First-principles data

K4NaCl5 [Immm] / DFT (PBEsol) / lattice constant a: 4.307 Å / lattice constant b: 6.163 Å / c lattice constant: 21.71 Å
Ge11Si [P1], As substituting for Ge (site 7 of 11), 1 out of 22 / DFT (PBE) / lattice constant a: 4.095 Å / lattice constant b: 7.056 Å / c lattice constant: 10.72 Å / ⟨dNN⟩ (dopant site, 4-fold coordination): 2.545 Å / relative change in mean atomic volume: 1.314 %
Ti2NbN3 [P-3m1] / DFT (PBEsol) / lattice constant a: 3.003 Å / c lattice constant: 7.449 Å / calculated density: 6.582 g/cm³ / average distance from each atom to its closest neighbor: 2.115 Å / closest atom–atom distance: 2.098 Å
Be2Zn4S3Se3 [P1], Cl substituting for S (site 1 of 3), 1 out of 9 / DFT (PBEsol) / lattice constant a: 3.761 Å / lattice constant b: 7.675 Å / c lattice constant: 8.396 Å / ⟨dNN⟩ (dopant site, 4-fold coordination): 2.456 Å / relative change in mean atomic volume: 1.012 %
Al [Fm-3m] / DFT (PBEsol) / lattice constant a: 4.014 Å / calculated density: 2.771 g/cm³ / average distance from each atom to its closest neighbor: 2.838 Å / closest atom–atom distance: 2.838 Å; vs experiment: a = 4.05 Å (fcc, 298 K, X-ray diffraction), density = 2.71 g/cm³ (fcc, 293 K)
In4AlAs2Sb3 [Cm] / DFT (PBEsol) / lattice constant a: 14.68 Å / lattice constant b: 4.452 Å / c lattice constant: 10.87 Å / calculated density: 5.390 g/cm³ / average distance from each atom to its closest neighbor: 2.630 Å / β (conventional cell): 119.7 degrees
Sn3GeSi2N8 [Pm] / DFT (PBE) / lattice constant a: 8.333 Å / lattice constant b: 3.208 Å / c lattice constant: 8.392 Å
WMoO6 [Pm], Nb substituting for W, 1 out of 4 / rVV10 / lattice constant a: 3.856 Å / lattice constant b: 3.771 Å / c lattice constant: 7.326 Å / ⟨dNN⟩ (dopant site, 5-fold coordination): 1.966 Å / relative change in mean atomic volume: 0.524 %
GaAl2PAs2 [P3m1], under +1.5% of biaxial strain in the (0001) plane (on the ordered crystal's own axes) / DFT (PBE) / lattice constant a: 4.063 Å / c lattice constant: 9.734 Å
Nb2AsP [Imm2] / DFT (PBE) / lattice constant a: 3.383 Å / lattice constant b: 3.430 Å / c lattice constant: 11.59 Å / calculated density: 7.204 g/cm³ / average distance from each atom to its closest neighbor: 2.565 Å / closest atom–atom distance: 2.537 Å
Hf2TiN3 [I4/mmm] / DFT (PBEsol) / lattice constant a: 3.123 Å / c lattice constant: 13.27 Å
GeSiCSn [P3m1], N substituting for C, 25% N / DFT (PBE) / lattice constant a: 3.777 Å / c lattice constant: 6.198 Å / avg. dopant–NN distance: 1.834 Å / relative change in mean atomic volume: 0.885 %
InCu3O2 [R-3m], Zn substituting for In, 1 out of 4 / DFT (PBE) / lattice constant a: 5.905 Å / c lattice constant: 9.470 Å / ⟨dNN⟩ (dopant site, 2-fold coordination): 2.051 Å / relative change in mean atomic volume: -4.493 %
SnSi2O6 [C2], In substituting for Sn, 1 out of 4 / DFT (PBEsol) / lattice constant a: 9.284 Å / lattice constant b: 4.874 Å / c lattice constant: 5.703 Å / ⟨dNN⟩ (dopant site, 4-fold coordination): 2.025 Å / relative change in mean atomic volume: 1.267 %
In5P2As3 [Cm], Se substituting for P (site 2 of 2), 1 out of 6 / DFT (PBEsol) / lattice constant a: 7.425 Å / lattice constant b: 4.279 Å / c lattice constant: 17.42 Å / ⟨dNN⟩ (dopant site, 4-fold coordination): 2.742 Å / relative change in mean atomic volume: 1.573 %
AgNaBr2 [R-3m], I substituting for Br, 1 in 14 / DFT (PBEsol) / lattice constant a: 4.163 Å / c lattice constant: 19.80 Å / ⟨dNN⟩ (dopant site, 6-fold coordination): 3.007 Å / relative change in mean atomic volume: 1.603 %
NaCuO [I4/mmm] / DFT (PBEsol) / lattice constant a: 8.750 Å / c lattice constant: 4.691 Å; vs experiment: a = 8.87, c = 4.67 Å (diffraction)
FeNiB2 [Amm2] / DFT (PBEsol) / lattice constant a: 2.991 Å / lattice constant b: 2.854 Å / c lattice constant: 7.270 Å / calculated density: 7.284 g/cm³ / average distance from each atom to its closest neighbor: 1.951 Å / closest atom–atom distance: 1.824 Å
SrHBr [P4/nmm] / DFT (PBE) / lattice constant a: 4.238 Å / c lattice constant: 7.442 Å / calculated density: 4.187 g/cm³ / average distance from each atom to its closest neighbor: 2.758 Å / Br–neighbour distance averaged over the 9 closest atoms: 3.303 Å; vs experiment: a = 4.246, c = 7.276 Å (PbFCl type), density = 4.24 g/cm³ (PbFCl type)
MoSiC2 [P-4m2], In substituting for Mo, 1 out of 8 / DFT (PBEsol) / lattice constant a: 3.127 Å / c lattice constant: 4.812 Å / ⟨dNN⟩ (dopant site, 4-fold coordination): 2.216 Å / relative change in mean atomic volume: 1.234 %
CsCl-type TiFe / r2SCAN meta-GGA / lattice constant a: 2.939 Å / calculated density: 6.783 g/cm³ / average distance from each atom to its closest neighbor: 2.545 Å / closest atom–atom distance: 2.545 Å; vs experiment: a = 2.978 Å (295 K, powder X-ray diffraction), density = 6.5 g/cm³ (CsCl type)
In4Se3S [P3m1], Cd substituting for In (site 2 of 4), 1 out of 16 / PBE+D3(BJ) / lattice constant a: 4.024 Å / c lattice constant: 16.18 Å / ⟨dNN⟩ (dopant site, 4-fold coordination): 2.674 Å / relative change in mean atomic volume: -0.557 %
InGa4 [P4/nbm] / DFT (PBEsol) / lattice constant a: 5.678 Å / c lattice constant: 6.298 Å / calculated density: 6.439 g/cm³ / average distance from each atom to its closest neighbor: 2.707 Å / closest atom–atom distance: 2.662 Å
LaNi2SnSi [I4mm] / DFT (PBE) / lattice constant a: 4.278 Å / c lattice constant: 10.24 Å / calculated density: 7.141 g/cm³ / average distance from each atom to its closest neighbor: 2.538 Å / closest atom–atom distance: 2.329 Å
Zr3TiO8 [I-42m], Nb substituting for Zr (4-fold site), 1 in 12 / DFT (PBE) / lattice constant a: 5.064 Å / c lattice constant: 10.55 Å / ⟨dNN⟩ (dopant site, 4-fold coordination): 1.980 Å / relative change in mean atomic volume: -0.290 %
PdNiSi2 [P21] / DFT (PBEsol) / lattice constant a: 4.482 Å / lattice constant b: 4.862 Å / c lattice constant: 4.640 Å / calculated density: 7.275 g/cm³ / average distance from each atom to its closest neighbor: 2.402 Å / β (conventional cell): 92.38 degrees
GaAlNP [P3m1], Sn substituting for Ga (next to 4 N), 1 in 8 / DFT (PBEsol) / lattice constant a: 3.556 Å / c lattice constant: 11.64 Å / ⟨dNN⟩ (dopant site, 4-fold coordination): 2.196 Å / relative change in mean atomic volume: 2.639 %
TaWN2 [Pmm2] / DFT (PBEsol) / lattice constant a: 2.866 Å / lattice constant b: 2.891 Å / c lattice constant: 5.002 Å
CdSiN2 [R3m] / DFT (PBE) / lattice constant a: 3.167 Å / c lattice constant: 17.30 Å
K3NbO8 [I-42m], N substituting for O (3-fold site), 1 out of 16 / r2SCAN meta-GGA / lattice constant a: 6.836 Å / c lattice constant: 7.798 Å / avg. dopant–NN distance: 1.365 Å / relative change in mean atomic volume: 1.193 %
Li9Al4 [P-1], Zn substituting for Al (site 2 of 2), 1 in 8 / DFT (PBE) / lattice constant a: 4.464 Å / lattice constant b: 5.343 Å / c lattice constant: 9.569 Å / ⟨dNN⟩ (dopant site, 14-fold coordination): 2.934 Å / relative change in mean atomic volume: -0.534 %
In2GaAl3N6 [P31m], Si substituting for Al, 1 out of 9 / DFT (PBE) / lattice constant a: 5.679 Å / c lattice constant: 5.384 Å / ⟨dNN⟩ (dopant site, 4-fold coordination): 1.827 Å / relative change in mean atomic volume: 0.177 %